Computed values

We ran r2SCAN on NiWO4 [P2/c] (+1.5% biaxial strain in the (010) plane, other dimensions held) (remark: not the ground state) and found that its lowest ω_opt(Γ) (< 0 if imaginary) is 89.06 cm-1.

When Hf3In [Fmmm, #69] is calculated with r2SCAN (remark: doubtful: the average over energy may be far from the value at the Fermi level itself, and can even change the other way), the DOS within ~0.4 eV of EF is 0.769 states/eV per atom.

When 3R-copper(I) aluminate is calculated with r2SCAN, the density is 5.140 g/cm^3, the ⟨dNN⟩ is 1.872 angstrom and the average distance from Al to its 6 nearest neighbors is 1.904 angstrom. When it is measured, the density is 5.104 g/cm³ (rhombohedral, X-ray).

We ran PBEsol on CSi3Ti4 [Pm-3m, #221] and found that its formation enthalpy is -0.3 eV/atom.

We ran r2SCAN on CdCu2SeSiTe3 [Cm, #8] (-3% uniaxial deformation along [100]) and found that its lowest ω_opt(Γ) (< 0 if imaginary) is 44.44 cm-1.

When O4WZr [Pc, #7] is calculated with r2SCAN, the formation enthalpy is -2.7 eV/atom.

We ran SevenNet-0+D3(BJ) (machine-learned potential) on Cl2SeZn2 [P-3m1, #164] and found that its C44 is 8.36 GPa and its νH is 0.320.

We ran PBEsol on Cl6K2PbSn [R3, #146] and found that its mean atomic volume is 32 Å^3/atom.

When BaHfV2O8 [P-3m1] is calculated with r2SCAN+rVV10, the mean atomic volume is 16 Å^3/atom.

We ran HSE06+BSE on lithium stannate (Li2SnO3) [Cmc21, #36] and found that its ground-state direct-exciton binding energy is 0.738 eV, its lowest bright exciton energy is 3.048 eV and its 589 nm refractive index with excitonic contributions included is 2.009.

When Cr2AlB [P63/mmc] (-1.6% uniaxial strain along [11-20]) is calculated with HSE06, the theoretical band-gap energy is 0.0 eV.

When NiTa [P4/nmm, #129] (ε_biax = -0.75% in the (001) plane) is calculated with r2SCAN+SOC, the DOS within ~0.2 eV of EF is 0.508 states/eV per atom, the average Fermi velocity is 4.692 10⁵ m/s, the E_strain is 1.547 meV atom⁻¹ and the avg. in-plane stress (+ = tension) is -2.389 GPa.

We ran LAK on O8Pd3 [R-3, #148] (fixed Ni3O8 cell) and found that its DOS within ~0.4 eV of EF is 0.454 states/eV per atom.

We ran r2SCAN+D3(BJ)-ATM+SOC on Ag2Cl2CsI [P21/m, #11] (remark: doubtful: it includes the strain energy of another functional's geometry) and found that its formation enthalpy is -1.2 eV/atom.

We ran r2SCAN on CN3Zr4 [Pm, #6] and found that its DOS within ~0.2 eV of EF is 0.364 states/eV per atom.

When Zn4S2SeTe [P3m1] is calculated with PBEsol, the C33 is 125.7 GPa, the C44 is 23.92 GPa, the νH is 0.305, the polycrystalline longitudinal elastic wave velocity vl is 4.556 km s⁻¹, the S-wave velocity of the polycrystalline material is 2.413 km s⁻¹ and the elastic Debye temperature θD is 286.4 K.

When Ge5SSeTe3 [Cm] (+1% biaxial strain in the (001) plane) is calculated with HSE06 (remark: without LO-TO splitting), the top zone-centre optical mode is 258 cm-1.

When D03-ordered triiron aluminide (ε_biax = +1% in the (001) plane) is calculated with PBEsol (remark: without LO-TO splitting), the top zone-centre optical mode is 366 cm-1.

When w-boron nitride is calculated with HSE06, the theoretical band-gap energy is 6.5 eV. Experimentally, BN (h-BN, P63/mmc) has a band gap of 5.97 eV (approximate).

We ran HSE06 on Cd2F6Sr [P-31m, #162] and found that its mean atomic volume is 17 Å^3/atom.

When BaPd [R-3m] is calculated with HSE06, the mean atomic volume is 39 Å^3/atom.

We ran PET-OMAD-S (machine-learned potential) on BiK2S3SeY [Pm, #6] and found that its mean atomic volume is 27 Å^3/atom.

When GaIn3Pd6Tl2 [Cmmm, #65] is calculated with rev-vdW-DF2, the theoretical band-gap energy is 0.0 eV.

We ran SevenNet-l3i5 (machine-learned potential) on calcium hexafluorotitanate (CaTiF6) [Fm-3m, #225] (-1% uniaxial deformation along [110]) and found that its mean atomic volume is 18 Å^3/atom. As measured, unstrained CaTiF6 (R-3m) has a volume of 16.99 Å³/atom (diffraction).